DFT results

compound	symmetry	case	functional	remark	result	experimental value
CuPt-ordered In0.5Ga0.5Sb	-	+2% uniaxial strain along [0001]	PBE	-	volume 33.7 Å³/atom	-
Ni2InSn	Fm-3m, cubic	-2% biaxial strain in the (001) plane	vdW-DF-cx	-	volume 15.1 Å³/atom	-
NaCd4As3	R-3m	-	PBEsol	-	volume 23.9 Å³/atom	volume = 24.12 Å³/atom (200 K, diffraction)
InAlPSb	Pmm2, orthorhombic	-	revPBE+D3(BJ)	-	energy of formation -0.09 eV/atom	-
ordered Al0.8Ga0.2N	R3m, rhombohedral	-	PBEsol	-	hole mass (harmonic mean over directions) 0.683 m_e	-
ordered Ga0.8Al0.2As	R3m, rhombohedral	-	GFN1-xTB (tight binding)	-	lowest optical phonon at the zone centre (negative if imaginary) 35.65 cm⁻¹	-
Co2CuAl2	R-3m	-1.2% biaxial strain in the (0001) plane	PBE	-	density of states within about 0.2 eV of the Fermi level 1.109 states/eV per atom; spin polarisation near the Fermi level -57.41 %; largest spin moment on one atom 1.309 μB; energy relative to the unstrained cell 4.105 meV/atom	-
Fe2CoPd	P4/mmm	-	PBE	-	net moment 1.94 μB/atom	-
CoNi3Si8	Cmmm, orthorhombic	-	MS2	-	volume 12.8 Å³/atom	-
Y3VAu5	R-3, rhombohedral	-	PBE	-	volume 21.3 Å³/atom	-
Na6ZnSn2	C2/m	-	PBE	-	volume 28.6 Å³/atom	volume = 28.26 Å³/atom (293 K, diffraction)
B20 cobalt monosilicide	P213, cubic	+2.4% biaxial strain in the (111) plane	PBE	-	computed band gap 0.00 eV	-
GdFeCo3C	P6/mmm, hexagonal	-	PBE+U	-	energy of formation -0.16 eV/atom	-
zirconium germanate	Cmmm, orthorhombic	-	PBE+U	without LO-TO splitting	top optical phonon 757 cm-1	ZrGeO4 (I41/a): highest zone-centre phonon = 802 cm⁻¹ (powder, Raman spectroscopy)
Ce2Pt2CdPb	Cm, monoclinic	-	PBE	-	largest spin moment on one atom 0.651 μB	-
Ca4ZrCr3O12	Cmmm, orthorhombic	-	r2SCAN	-	net moment 0.30 μB/atom	-
CuRh2O4	Fd-3m	at 6 GPa	PBEsol	-	net moment 0.11 μB/atom	-
Ga4PAsSb2	P3m1, trigonal	-	PBEsol	without LO-TO splitting	top optical phonon 344 cm-1	-
CdMnS2	P3m1, trigonal	-	r2SCAN+rVV10	not the ground state	largest spin moment on one atom 4.438 μB	-
osbornite (titanium nitride)	-	-	r2SCAN	without LO-TO splitting	top optical phonon 520 cm-1	-
TiCoNiSi6	P3m1, trigonal	-2% uniaxial strain along [1-100]	AM05	-	energy relative to the unstrained cell 2.433 meV/atom; uniaxial stress, positive in tension -3.151 GPa	-
YSc2N3	P-3m1, trigonal	-	r2SCAN	-	shear modulus (Hill average) 147.4 GPa; Young's modulus (Hill average) 353.1 GPa; elastic constant C11 390.3 GPa; elastic constant C12 100.4 GPa; elastic constant C13 90.26 GPa	-
RhCu3	Cmmm, orthorhombic	-	PBEsol	-	longest distance from Rh to its first shell of neighbours 2.604 Å	-
Fe2Co2Pd3Ni	P2/m	+1.6% biaxial strain in the (001) plane	PBEsol	-	density of states within about 0.2 eV of the Fermi level 0.953 states/eV per atom; spin polarisation near the Fermi level -69.22 %; largest spin moment on one atom 2.939 μB	-